{"formula": "unsupported (101) nanosheet comprising 12 cationic layers of orthorhombic Pca21-ZrO₂", "case": "polar axis c, with 1 × (OH⁻ added on the positive face and H⁺ added on the negative face) per 37 Å² cell", "xc": "LDA on r2SCAN+rVV10 geometries", "remark": "not checked against measurements", "surface formation energy (mean of both faces, relative to the crystal and free H2O at 0 K) [J m⁻²]": 1.3, "ΔE vs. bulk m-phase (P21/c) and free H₂O at 0 K [meV per cation]": 292.0, "energy of the parent bulk crystal relative to the bulk monoclinic (P21/c) phase [meV per cation]": 40.1}
{"formula": "the gas-phase dissociative ionization e⁻ + GeEtCl2 → GeCl2 + C2H5⁺ + 2 e⁻", "xc": "B2GP-PLYP-D3(BJ)//ωB97X-D3(BJ)", "remark": "not checked against measurements", "thermodynamic threshold (T = 0 K) [eV]": 9.26}
{"formula": "Si₂Cl₆(ads) on clean Rh(111)", "case": "coverage 1.01 per nm², intact", "xc": "r2SCAN+rVV10", "remark": "at best metastable, as a reacted form is lower in r2SCAN+rVV10", "adsorption-induced deformation energy of the surface [eV]": 0.12, "adsorbate deformation energy [eV]": 0.51, "interaction term of the adsorption energy, with adsorbate and surface in their deformed geometries [eV]": -1.69, "E_ads,nl (nonlocal dispersion part of the adsorption energy) [eV]": -0.93}
{"formula": "vapor-phase conversion of IrH(CO)₃ into IrH₃(CO)₃ via H₂ oxidative addition", "xc": "ωB97X-D3(BJ)", "S(products) − S(reactants) at 298 K and 1 bar [J/(mol K)]": -132.5, "zero-point energy correction to the reaction enthalpy [kJ mol⁻¹]": 20.9}
{"formula": "indium gallium zinc oxide InGaZnO₄", "sg": "#10", "case": "Fᵢ center, with its cations ordered, net spin 3 μB at charge +2 and 2 μB at charge +1, in a metastable form at charge +1", "xc": "HISS", "remark": "the same atoms are lower as another defect; such values missed their lab check", "E_em^vert (e⁻ capture, initial q = +2) [eV]": 1.93, "Franck-Condon photoionization energy for hole release from charge +2 [eV]": 2.11}
{"formula": "amorphous In-Zn oxide (In:Zn = 1:5)", "case": "11 O atoms (those within 4 Å of the defect) at an O vacancy (charge 0; the missing O was bonded to 4 Zn; nearest metals Zn at 1.5 Å, Zn at 1.8 Å, Zn at 2.0 Å, Zn at 2.4 Å and Zn at 3.2 Å)", "xc": "r²SCAN", "remark": "not checked against measurements; a learned potential made the glass", "average initial-state O 1s BE shift vs. the same atoms in the defect-free cell [eV]": 0.04}
{"formula": "gallium arsenide GaAs", "sg": "#216", "case": "ordered alloy with Be substituting for 1 of 8 Ga atoms, neutral Ga7BeAs8 cell of symmetry F-43m, in shear on (111) along [11-2], other stresses relaxed", "xc": "r²SCAN", "remark": "not checked against measurements; earlier instabilities weren't tested", "ideal shear strength (first maximum of the true stress) [GPa]": 6.70, "critical engineering shear strain at the stress peak [%]": 38.5, "solute-induced relative change in the ideal shear strength (ISS) of the host [%]": 5.5}
{"formula": "HfO₂/Ga-terminated GaAs(001)", "case": "mean line of the regular O atoms inside the amorphous HfO2 in a stack", "xc": "HSE06 ΔSCF", "remark": "one small model of the interface", "energy separation between the O 1s core level and the GaAs VBM, after calibration to one experimental XPS peak [eV]": 529.65}
{"formula": "Cl at an interstitial site in amorphous In-Ga-Zn oxide (In:Ga:Zn = 2:3:1 at. ratio)", "case": "Fermi level at the conduction band minimum, against ½Cl2", "xc": "HSE06 (relaxed in HSE06)", "remark": "a learned potential made the glass; not checked against measurements", "root-mean-square deviation of the formation energy from its site average, charge -1 [eV]": 0.47}
{"formula": "wurtzite-structure AlN containing 8.33 at.% beryllium and 8.33 at.% hafnium relative to total cations", "case": "stress-free, one quasi-random Al40Be4Hf4N48 cell, single domain", "xc": "PBEsol", "remark": "not checked against measurements", "piezoelectric modulus e33 [C/m2]": 2.09, "piezoelectric modulus e31 [C/m2]": -0.70, "piezoelectric modulus e15 [C/m2]": -0.30, "thin-film piezoelectric stress constant e31,f (clamped) [C/m2]": -1.57}
{"formula": "a-In–Ga–Zn–O with cation ratio In:Ga:Zn = 2:1:1", "case": "O atom (neighbours Ga at 1.83 Å (which has 4 O), Zn at 2.04 Å (4 O), In at 2.13 Å (5 O), Zn at 2.32 Å (4 O); 2.01 Å from the defect) at an O vacancy (charge +2; the missing O was bonded to 1 In, 1 Ga and 2 Zn; nearest metals Zn at 1.9 Å, In at 2.4 Å, Zn at 2.8 Å, Ga at 2.8 Å and Ga at 3.6 Å)", "xc": "r2SCAN ΔSCF", "remark": "not checked against measurements; a learned potential made the glass; includes a lasting rearrangement of the glass; without the cell's charged background, about 0.2 eV higher per unit of positive charge", "O 1s binding energy relative to the average for oxygen in the defect-free film [eV]": 0.84}
{"formula": "surface reaction BO(ads) → B(ads) + O(ads) on Si-terminated CoSi₂(111)", "xc": "RPBE//rev-vdW-DF2", "remark": "not checked against measurements", "reaction energy with each species adsorbed separately [eV]": 1.57}
{"formula": "ML CuInP₂S₆ (CuInP₂S₆ prototype)", "case": "in a form with no polar shift, on the polar form's lattice", "xc": "LDA", "remark": "not checked against measurements", "ΔE relative to the polar state [meV per 10-atom cell]": 214.43}
{"formula": "Cr3Si-type Mo₃Sn", "xc": "r²SCAN", "unit cell dimension a [angstrom]": 5.0933, "experimental value": "a = 5.094 Å"}
{"formula": "rutile TiO2 with 4 Zr for Ti in 8 formula units", "case": "one quasi-random cell, stress-free, space group Cm", "xc": "r2SCAN+rVV10", "remark": "not checked against measurements; its symmetry isn't settled", "effective coordination number (ECN) of zirconium": 6, "largest deviation of Zr from its ideal lattice site [angstrom]": 0.10, "largest deviation of O from its ideal lattice site [angstrom]": 0.15}
{"formula": "Cs", "sg": "P63/mmc", "case": "r2SCAN structure", "xc": "PBEsol", "Sharvin conductance per unit area through the (0001) plane [×10¹⁵ S/m²]": 0.236, "Sharvin conductance per unit area through the (101̄0) plane [×10¹⁵ S/m²]": 0.227, "Sharvin conductance per unit area through the (112̄0) plane [×10¹⁵ S/m²]": 0.236, "Sharvin conductance per unit area through the (101̄1) plane [×10¹⁵ S/m²]": 0.224}
{"formula": "layered hexagonal (held flat) Zn0.67Mg0.33O with uncompensated vacancies on 6.25% of the O sites", "case": "stress-free, one quasi-random Zn32Mg16O45 cell", "xc": "PBEsol", "remark": "not checked against measurements", "total energy difference with respect to the wurtzite phase [meV per formula unit]": 68.1}
{"formula": "intermetallic NiAl", "sg": "#221", "case": "Ru_{Ni} center", "xc": "RPBE on r2SCAN geometries", "remark": "not checked against measurements", "E_sol(Ru), μ_Ru = E_bulk(Ru), μ_Ni = E_bulk(Ni) [eV]": 0.00}
{"formula": "gas-phase electron-impact dissociative ionization PO₂Br + e⁻ → O⁺ + POBr + 2e⁻", "xc": "ωB97M-V//ωB97X-D3(BJ)", "remark": "not checked against measurements", "thermodynamic threshold (T = 0 K) [eV]": 18.61}
{"formula": "an isolated pair of neutral Se and Ta atoms", "case": "lowest electronic state found, head-on collision, by centre-of-mass energy", "xc": "scalar-relativistic LDA", "remark": "not checked against measurements", "minimum approach distance at an energy of 1000 eV [angstrom]": 0.670, "minimum approach distance at an energy of 3000 eV [angstrom]": 0.4959}
{"formula": "clean C54-TiSi₂(001)", "case": "reaction HfCl4 → HfCl3* + Cl* at a full inhibitor layer of butylphosphonic acid (bound by BuPO3H2 → PC4H10O3* + H*; 3.8 per nm²), less one molecule per cell,, 1.57 nm² cell, gas at 10 Pa", "xc": "transition-state theory on rev-vdW-DF2//r2SCAN+rVV10", "remark": "not checked against measurements; an unconfirmed saddle; other bonds change too; the slab has a lower form; with estimated vibrations", "E_a(from adsorbed state, 250 °C) in the Arrhenius rate law [eV]": 0.30, "log k (base 10, k in s⁻¹) for the surface reaction from the adsorbed state at 250 °C": 10.2, "log10 of the rate constant of the reverse reaction in s⁻¹ at 250 °C": 12.3, "log10 of the one-way (forward) rate per site in s⁻¹ at 250 °C, with no reverse reaction": 4.1}
{"formula": "C", "sg": "#227", "case": "Cᵢ–Mg_{C} center, charge -2, atom: C with 4 C at 1.33 to 1.52 Å, part of the defect", "xc": "r2SCAN ΔSCF", "remark": "such values missed their lab check", "C 1s core-level binding energy shift from the defect-free crystal [eV]": -2.68, "initial-state C 1s binding-energy shift with respect to the pristine crystal [eV]": -2.87, "final-state contribution to the C 1s core-level shift relative to the perfect crystal [eV]": 0.19}
{"formula": "a-Si₂N₂O with NH₂, OH and NH surface densities of 1.7, 3.4 and 3.4 nm⁻²", "case": "reaction N-H* + BCl3 → N-BCl2* + HCl, 1.18 nm² cell", "xc": "r2SCAN+rVV10", "remark": "this method missed its lab check on barriers; includes a surface proton's move; its edge-sharing tetrahedra may be unusually reactive; one patch of a glass that a learned potential made; the slab has a lower form", "surface reaction barrier starting from the adsorbed state [eV]": 0.73}
{"formula": "polar orthorhombic (Pca21) ZrO2 with Ce on 3.12% of the cation sites", "case": "stress-free, one quasi-random Zr31CeO64 cell, uniform polarization reversal with oxygen crossing the cation planes, through Pbcm", "xc": "LDA", "remark": "the same calculation in r2SCAN+rVV10 missed its lab check; real films switch at far lower fields", "E_c (intrinsic, max. path slope, forward) [MV/cm]": 14.0, "intrinsic coercive field from the maximum slope of the switching path, backward [MV/cm]": 14.0}